Computed values

compound  symmetry  system  theory  remark  result  experiment
Fe3Ni2  Fmmm  (001) biaxial strain, ε = -0.5%  DFT-PBEsol  -  cell parameter a 3.028 Å; b-axis length 3.739 Å; c lattice constant 18.99 Å; density 8.801 g cm⁻³; mean nearest-neighbor separation 2.399 Å; shortest bond length from Fe to its first coordination sphere 2.400 Å  -
ordered W0.6Mo0.4C  Cm  (100) biaxial strain, ε = +1.5%  DFT-PBEsol  -  cell parameter a 7.503 Å; b-axis length 2.943 Å; c lattice constant 9.988 Å; density 12.72 g cm⁻³; mean nearest-neighbor separation 2.177 Å; shortest bond length from Mo to its first coordination sphere 2.179 Å  -
Cr2ZrO5  Cmcm  -  PBE+U  -  cell parameter a 3.951 Å; b-axis length 9.898 Å; c lattice constant 10.21 Å  -
tantalum pentoxide (Ta2O5)  Cm  under uniaxial strain of +4.5% in the [001] direction  DFT-PBE  -  cell parameter a 12.78 Å; b-axis length 7.030 Å; c lattice constant 7.533 Å; density 7.776 g cm⁻³; mean nearest-neighbor separation 1.947 Å; shortest bond length from Ta to its first coordination sphere 1.845 Å  unstrained Ta2O5 (phase not stated): density 8.2 g/cm³ (given as specific gravity)
SnGe  P63/mmc  -  DFT-PBE  -  cell parameter a 4.114 Å; c lattice constant 6.865 Å; density 6.315 g cm⁻³; mean nearest-neighbor separation 2.930 Å  -
Y2MnVO6  P21/c  -  PBE+U  -  cell parameter a 5.353 Å; b-axis length 5.799 Å; c lattice constant 9.198 Å; β angle of the conventional unit cell 125.1 degrees  -
CoZnSi2As2  R3m  -  DFT-PBEsol  -  cell parameter a 3.889 Å; c lattice constant 21.94 Å; density 5.725 g cm⁻³; mean nearest-neighbor separation 2.419 Å  -
FeTaO2Se2  P2/m  under uniaxial strain of -0.75% in the [001] direction  DFT-PBEsol  -  cell parameter a 5.650 Å; b-axis length 3.077 Å; c lattice constant 5.588 Å; density 7.567 g cm⁻³; mean nearest-neighbor separation 2.165 Å; shortest bond length from Fe to its first coordination sphere 2.131 Å  -
Ga3PAsSb  Cm  -  DFT-PBEsol  -  cell parameter a 13.44 Å; b-axis length 4.054 Å; c lattice constant 5.734 Å; density 5.133 g cm⁻³; mean nearest-neighbor separation 2.422 Å; β angle of the conventional unit cell 115.2 degrees  -
BaSc2HfO6  R32  -  DFT-PBEsol  -  cell parameter a 5.664 Å; c lattice constant 13.97 Å; density 6.440 g cm⁻³; mean nearest-neighbor separation 2.051 Å  -
K5AuO2I2  Pbam  at 2 GPa  DFT-PBEsol  -  cell parameter a 6.952 Å; b-axis length 13.62 Å; c lattice constant 5.323 Å; density 4.468 g cm⁻³; mean nearest-neighbor separation 2.594 Å; shortest bond length from O to its first coordination sphere 2.011 Å  K5AuO2I2 (Pbam): a = 7.204, b = 14.027, c = 5.511 Å (diffraction, on the paper's own axes)
Pb2RuSnO6  P4/mmm  -  DFT-PBEsol  -  cell parameter a 3.968 Å; c lattice constant 8.154 Å; density 9.446 g cm⁻³; mean nearest-neighbor separation 2.150 Å  -
SrLa2Ni2O7  I4/mmm  -  PBE+U  -  cell parameter a 3.882 Å; c lattice constant 20.35 Å  -
cubic strontium titanate  -  P = 4 GPa  DFT-PBE  -  cell parameter a 3.912 Å; density 5.090 g cm⁻³; mean nearest-neighbor separation 2.118 Å; shortest bond length from O to its first coordination sphere 1.956 Å; maximum distance from O to its first-shell neighbors 1.956 Å; volumetric strain -2.223 %  SrTiO3 (Pm-3m) at ambient pressure: density 5.123 g/cm³ (298 K); SrTiO3 (perovskite, Pm-3m) at ambient pressure: a = 3.905 Å (298 K, cubic or pseudocubic cell)
η2-AlCu  C2/m  under uniaxial strain of +2.4% in the [001] direction  DFT (LDA)  -  cell parameter a 11.86 Å; b-axis length 3.990 Å; c lattice constant 6.930 Å; density 5.632 g cm⁻³; mean nearest-neighbor separation 2.427 Å; shortest bond length from Cu to its first coordination sphere 2.348 Å  unstrained AlCu (η, C2/m): density 5.31 g/cm³
Ba2ScTaO6  P4/mmm  -  DFT-PBEsol  -  cell parameter a 4.085 Å; c lattice constant 8.278 Å; density 7.172 g cm⁻³; mean nearest-neighbor separation 2.163 Å  -
MgY4ScOs2  R-3m  P = 4.5 GPa  DFT-PBE  -  cell parameter a 4.935 Å; c lattice constant 24.31 Å; density 7.825 g cm⁻³; mean nearest-neighbor separation 3.001 Å; shortest bond length from Os to its first coordination sphere 2.988 Å; maximum distance from Os to its first-shell neighbors 3.537 Å  -
W3MoSe6Te2  Pmm2  under uniaxial strain of -1% in the [001] direction  PBE+D3(BJ)  -  cell parameter a 3.342 Å; b-axis length 13.11 Å; c lattice constant 5.711 Å; density 9.132 g cm⁻³; mean nearest-neighbor separation 2.561 Å; shortest bond length from W to its first coordination sphere 2.525 Å  -
Sr2PbMnO6  P-3m1  -  DFT-PBEsol  not the ground state  cell parameter a 5.574 Å; c lattice constant 5.470 Å; density 6.018 g cm⁻³; mean nearest-neighbor separation 2.053 Å  -
Lu2MnFe3  P3m1  -  DFT-PBE  -  cell parameter a 5.050 Å; c lattice constant 8.223 Å  -
SnSi3C2Ge2  Pm  (010) biaxial strain, ε = +1.6%  DFT-r2SCAN  -  cell parameter a 5.181 Å; b-axis length 3.568 Å; c lattice constant 7.364 Å; density 4.541 g cm⁻³; mean nearest-neighbor separation 2.060 Å; shortest bond length from Sn to its first coordination sphere 2.238 Å  -
Zr3HfO8  Pmm2  -1.5% uniaxial strain along [100]  DFT-PBEsol  -  cell parameter a 3.525 Å; b-axis length 7.219 Å; c lattice constant 5.172 Å; density 7.319 g cm⁻³; mean nearest-neighbor separation 2.064 Å; shortest bond length from Hf to its first coordination sphere 2.049 Å  -
thortveitite-type indium germanate  -  P = 5 GPa  DFT-PBE  -  cell parameter a 6.704 Å; b-axis length 8.807 Å; c lattice constant 4.951 Å; density 5.653 g cm⁻³; mean nearest-neighbor separation 1.823 Å; shortest bond length from In to its first coordination sphere 2.125 Å  In2Ge2O7 (C2/m): a = 6.647, b = 8.773, c = 4.918 Å (300 K, X-ray diffraction, on the paper's own axes)
Ga2Al2PAs3  P-4m2  (001) biaxial strain, ε = -0.5%  DFT-r2SCAN  -  cell parameter a 3.959 Å; c lattice constant 11.27 Å; density 4.221 g cm⁻³; mean nearest-neighbor separation 2.423 Å; shortest bond length from Al to its first coordination sphere 2.392 Å; maximum distance from Al to its first-shell neighbors 2.442 Å  -